DFT results

Calculations on LiYPdSi [F-43m] with HSE yield a calculated E_gap of 0.71 eV. Calculations on SiO₂ (silicon(IV) oxide) [P2₁/c, no. 14] with HSE yield a calculated E_gap of 7.55 eV. Experiment gives SiO2 (α-quartz, P3121) a band gap of 8.9 eV. Calculations on MoTiS₄ [R3m, no. 160] (under uniaxial strain of -2.4% in the [11̄00] direction) with r2SCAN+SOC yield a calculated E_gap of 0.00 eV. With r²SCAN, we obtain for Li3As [Fm-3m] a calculated E_gap of 1.62 eV. Calculations on Au₂ScYGe₂ [P3m1, no. 156] (biaxially strained by +1.6% in the (0001) plane, cell otherwise fixed) with r²SCAN yield a calculated E_gap of 0.00 eV. With r2SCAN+D3(BJ), we obtain for VWSe₃Te [P3m1, no. 156] a calculated E_gap of 0.00 eV. Calculations on chalcopyrite zinc germanium diarsenide (+1.2% isotropic strain within the (110) plane) with HSE yield a calculated E_gap of 0.87 eV. Measurements on unstrained ZnGeAs2 (I-42d) find a band gap of 1.15 eV. With HSE, we obtain for hexagonal molybdenum(IV) telluride (+3% [11̄00]/[0001] shear strain) a calculated E_gap of 1.16 eV. In the lab, unstrained MoTe2 (P63/mmc) shows a band gap of 1.0 eV (indirect, bulk).